First-principles data

Formula, Symmetry, Case, experiment, Functional, Remark, Result
Ru3Cu, P-6m2, -, -, MACE-MPA-0 (machine-learned potential), -, E_form 0.15 eV atom⁻¹
GaBAs2, R3m, -, -, PET-OMat-S (machine-learned potential), -, volume per atom 18.7 Å³/atom
BiScAl2N4, R-3m, -, -, PET-OMAD-S (machine-learned potential), -, B0 203 GPa
zinc-blende AlAs, -, uniaxially strained by -3.6% along [110], "unstrained AlAs (sphalerite, F-43m): thermal conductivity = 84 W/(m K) (300 K)", PET-OMAD-S (machine-learned potential), -, average κL at 300 K 62.97 W/m·K; lattice thermal conductivity (κxx + κyy + κzz)/3 at 300 K with one isotope per element 62.97 W/m·K
TaSb2, I4/mcm, -, -, DFT (r2SCAN), -, volume per atom 22.1 Å³/atom
RuAgRh2, P3m1, lattice parameters set to RuAgCu2 values, -, DFT (PBE), -, computed band gap 0.00 eV
TiSiC2, R3m, "+1.5% biaxial strain in the (0001) plane, other dimensions held", -, MACE-MPA-0 (machine-learned potential), -, ΔE vs. the undeformed cell 6.904 meV/atom; avg. in-plane stress (+ = tension) 5.987 GPa
T2-MgAl2C2, P-3m1, +1.6% biaxial strain parallel to (11-20), -, GW (G0W0@PBE), -, "computed direct gap Eg,dir 3.601 eV"
GaBP2, P-4m2, -, -, SevenNet-l3i5 (machine-learned potential), without LO-TO splitting, top zone-centre optical mode 682 cm-1
rock-salt PbSe, Fm-3m, -0.5% biaxial strain parallel to (111), -, DFT (PBE), -, ΔE vs. the undeformed cell 0.345 meV/atom; avg. in-plane stress (+ = tension) -0.362 GPa
Y2C, R-3m, -1% biaxial strain parallel to (0001), unstrained Y2C (R-3m): volume = 22.71 Å³/atom (diffraction), PET-MAD-S 1.6 (machine-learned potential), -, volume per atom 23.1 Å³/atom
cubic Laves phase LuAl2, Fd-3m, -, -, DFT (PBEsol), -, "near-Fermi-level density of states (DOS, window half-width ≈ 0.2 eV) 0.618 states/eV per atom; shear modulus (VRH average) 67.42 GPa; Young's modulus (Voigt–Reuss–Hill average) 161.3 GPa; second-order elastic constant C11 189.7 GPa; second-order elastic constant C12 38.10 GPa; second-order elastic constant C44 62.34 GPa"
WC-type VN, -, -, -, DFT (PBEsol), without LO-TO splitting, top zone-centre optical mode 611 cm-1
GaAlSb2, P-4m2, at 6 GPa, -, DFT (PBEsol), -, volume per atom 26.4 Å³/atom
Pd2CuIn, P3m1, -, -, WC, -, "near-Fermi-level density of states (DOS, window half-width ≈ 0.2 eV) 0.473 states/eV per atom; Fermi velocity averaged over the Fermi surface 5.534 10⁵ m/s"
wurtzite GaN, -, -, "band gap = 3.39 eV (wurtzite, 298 K)", GW (G0W0@PBE), -, computed band gap 3.12 eV
LiMg2P2, I4/mmm, -, -, DFT (PBEsol), doubtful: the cell is unstable against strain in DFT, second-order elastic constant C11 87.50 GPa; second-order elastic constant C12 21.04 GPa; second-order elastic constant C13 43.85 GPa; second-order elastic constant C33 59.06 GPa; second-order elastic constant C44 -34.81 GPa
blue gold (AuIn2), -, -, -, DFT (PBEsol), -, "near-Fermi-level density of states (DOS, window half-width ≈ 0.2 eV) 0.349 states/eV per atom; Fermi velocity averaged over the Fermi surface 11.30 10⁵ m/s; intraband plasma frequency ωp (isotropic average) 7.369 eV; ρ0λ averaged over transport directions 11.24 10⁻¹⁶ Ω m²"
YNiSb, F-43m, -, -, hybrid DFT (HSE06), -, "computed direct gap Eg,dir 1.636 eV"
CuAu-I Ga0.5Al0.5As, -, uniaxially strained by +0.8% along [001], -, DFT (r2SCAN), -, effective mass of electrons 0.16 m₀
In2GaN3, P-3m1, -, -, HSE03, -, "computed direct gap Eg,dir 1.530 eV"
B3 BeSe, -, -1.5% biaxial strain parallel to (001), -, DFT (PBEsol), -, effective mass of electrons 0.34 m₀
zinc-blende ZnSe, -, at 1.5 GPa, "ZnSe (F-43m) at ambient pressure: electron mass = 0.16 m_e (zone-centre band edge, estimated for 0 K)", GLLB-SC, -, effective mass of electrons 0.12 m₀
half-Heusler ZrRuSb, -, -, -, PET-OMAD-S (machine-learned potential), -, B0 131 GPa